Crystal & Symmetry & Case & expt. & Theory & Result \\
\hline
chalcopyrite ZnSiP2 & I-42d & -2.4% biaxial strain in the (110) plane & unstrained ZnSiP2 (chalcopyrite, I-42d): smallest direct gap 2.96 eV (298 K, at Gamma) & evGW0@r²SCAN & calculated minimum vertical band gap 1.729 eV \\
orthorhombic BaSr$_{2}$CaS$_{4}$ & Cmmm & (001) biaxial strain, ε = -3% & - & HSE06 hybrid DFT & calculated minimum vertical band gap 3.096 eV; harmonic mean of the directional hole effective masses 0.537 m0; energy relative to the unstrained structure 17.15 meV/atom; average of the two in-plane principal stresses (tension taken as positive) -3.416 GPa \\
orthorhombic AuAsF$_{4}$ & Pmn2$_{1}$ & lattice parameters set to AgAsF$_{4}$ values & - & r2SCAN meta-GGA & calculated minimum vertical band gap 1.609 eV \\
LiCu3ZrTe4 & P-43m & +2.4% shear strain between [001] and [110] & - & HSE03 & calculated minimum vertical band gap 2.440 eV; median optical transition energy E$_{med}$ 4.837 eV \\
monoclinic zirconium orthogermanate (ZrGeO$_{4}$) & Cm & lattice parameters set to TiGeO$_{4}$ values & - & optPBE-vdW & calculated minimum vertical band gap 3.695 eV \\
rhombohedral lanthanum aluminium oxide & - & - & band gap 5.6 eV (single crystal, optical measurement), C11 337 GPa (Brillouin scattering and ultrasound), C12 151 GPa (Brillouin scattering and ultrasound), C13 93 GPa (Brillouin scattering and ultrasound) & HSE06 hybrid DFT & calculated minimum vertical band gap 5.548 eV; Hill shear modulus 101.3 GPa; Young's modulus (Voigt–Reuss–Hill average) 260.3 GPa; elastic modulus C$_{11}$ 346.3 GPa; elastic modulus C$_{12}$ 160.3 GPa; elastic modulus C$_{13}$ 93.57 GPa \\
monoclinic ScB$_{3}$N$_{4}$ & Cm & - & - & GFN1-xTB (tight binding) & calculated minimum vertical band gap 0.294 eV \\
rhombohedral InGa$_{6}$As$_{6}$Sb & R3m & - & - & HSE06 hybrid DFT & calculated minimum vertical band gap 0.345 eV \\